First-principles data

We ran LDA on rhombohedral BiInRb2Cl6 in R3, rhombohedral (in the K2InBiCl6 lattice) and found that its calculated minimum vertical band gap is 1.900 eV.
When AgAuN2O6 in P2 (at 4 GPa) is calculated with LDA, the calculated minimum vertical band gap is 1.170 eV.
When monoclinic Ca2Nb2O7 (calcium pyroniobate) in C2/m, monoclinic (+2% (001) biaxial strain, out-of-plane dimension fixed) is calculated with HSE, the calculated minimum vertical band gap is 5.769 eV.
We ran DSH on orthorhombic AlOBr (aluminum oxide bromide) in Pmmn, orthorhombic and found that its calculated minimum vertical band gap is 7.083 eV.
When orthorhombic Al4InSb5 in Imm2, orthorhombic is calculated with OFR2, the calculated minimum vertical band gap is 1.201 eV.
When In3AlP3As in P3m1 (-2.25% biaxial strain in the (0001) plane, other dimensions held) is calculated with TASK, the calculated minimum vertical band gap is 1.822 eV.
We ran HSE on triclinic C4H12I4N2 in P-1, triclinic and found that its calculated minimum vertical band gap is 2.949 eV.
We ran HSE on trigonal Ti2PbSr3O9 in P-3m1, trigonal (in the Sr3PbSn2O9 lattice) and found that its calculated minimum vertical band gap is 3.372 eV and its median ħω of optical transitions is 7.438 eV.
We ran DD-RSH-CAM on orthorhombic CO2 (carbon dioxide) in Pnma, orthorhombic (at a pressure of 2 GPa) and found that its calculated minimum vertical band gap is 12.19 eV.
We ran PBE0 on triclinic C30H12S4 in P-1, triclinic and found that its calculated minimum vertical band gap is 2.103 eV.
When SrMg4O5 in C2/m (+1.5% biaxial strain in the (001) plane) is calculated with HSE, the calculated minimum vertical band gap is 5.003 eV.
We ran r²SCAN on tetragonal BePb2STe2 in I4/mmm, tetragonal and found that its calculated minimum vertical band gap is 1.486 eV.
When trigonal Bi2UO6 in P-3m1, trigonal (+1.5% isotropic strain within the (0001) plane) is calculated with DSH, the calculated minimum vertical band gap is 3.783 eV.
We ran HSE06+D3 on orthorhombic C4H16Cl6N2Pt in Immm, orthorhombic and found that its calculated minimum vertical band gap is 3.747 eV.
We ran HSE on rhombohedral AgSr2O2I in R-3m, rhombohedral and found that its calculated minimum vertical band gap is 3.952 eV.
We ran HSE on orthorhombic PtLa4O8 in Cmmm, orthorhombic (in the La4NiO8 lattice) and found that its calculated minimum vertical band gap is 3.458 eV and its hole eff. mass (directional harmonic avg.) is 6.069 m0.
We ran r²SCAN+rVV10 on tetragonal CdPb6Te7 in I4/mmm, tetragonal and found that its calculated minimum vertical band gap is 1.126 eV.
We ran HSE on LiCuZnHfS4 in P222 (+1% uniaxial strain along [010]) and found that its calculated minimum vertical band gap is 2.699 eV, its hole eff. mass (directional harmonic avg.) is 1.371 m0, its total energy per atom referenced to zero strain is 0.187 meV atom⁻¹ and its uniaxial stress (tension positive) is 0.351 GPa.
We ran GGA-PBEsol on GeSi5 in P-3m1 and found that its calculated minimum vertical band gap is 1.023 eV.
We ran HSE on rhombohedral Cd3HgS3Te in R3m, rhombohedral (in the HgZn3S3Te lattice) and found that its calculated minimum vertical band gap is 0.300 eV.
We ran revTPSS on rhombohedral Hg2Cd2MgS5 in R3m, rhombohedral (at a pressure of 8 GPa) and found that its calculated minimum vertical band gap is 0.723 eV.
We ran evGW0@r²SCAN on trigonal ZrAs2O6F2 in P-3m1, trigonal (+2.4% strain along [0001], no Poisson relaxation) and found that its calculated minimum vertical band gap is 7.354 eV.
We ran optB88-vdW on tetragonal Sn4LiKBr10 in I422, tetragonal (in the KLiSn4I10 lattice) and found that its calculated minimum vertical band gap is 2.621 eV.
We ran LAK on tetragonal NbCs2O3F in I4mm, tetragonal (in the Rb2NbO3F lattice) and found that its calculated minimum vertical band gap is 3.046 eV.
When monoclinic copper germanium sulphide (under +2.25% shear between [001] and [010]) is calculated with HSE, the calculated minimum vertical band gap is 1.437 eV, the total energy per atom referenced to zero strain is 1.128 meV atom⁻¹ and the τ_shear is 0.887 GPa. Experiment gives unstrained Cu2GeS3 (Cc) a band gap of 1.59 eV (exciton photoluminescence).
When rhombohedral LuOF (lutetium oxide fluoride) in R-3m, rhombohedral is calculated with DD-RSH-CAM, the calculated minimum vertical band gap is 8.930 eV.
We ran HSE on triclinic AuScLu2O6 in P-1, triclinic (in the Lu2ScCuO6 lattice) and found that its calculated minimum vertical band gap is 3.924 eV and its median ħω of optical transitions is 9.883 eV.
We ran HSE06+D3(BJ) on monoclinic MoW2S4Te2 in Cm, monoclinic (uniaxially strained by +1% along [010]) and found that its calculated minimum vertical band gap is 1.834 eV.
When hexagonal ZrMgTe2 in P63/mmc, hexagonal is calculated with r²SCANh, the calculated minimum vertical band gap is 0.926 eV.
We ran rev-vdW-DF2 on trigonal SnHf4S9Se in P3m1, trigonal (at a pressure of 2 GPa) and found that its calculated minimum vertical band gap is 1.301 eV.
When HfSi5N8 in I-4 is calculated with B3PW91, the calculated minimum vertical band gap is 5.219 eV.
We ran GGA-PBEsol on perovskite-type cadmium metagermanate and found that its calculated minimum vertical band gap is 1.112 eV.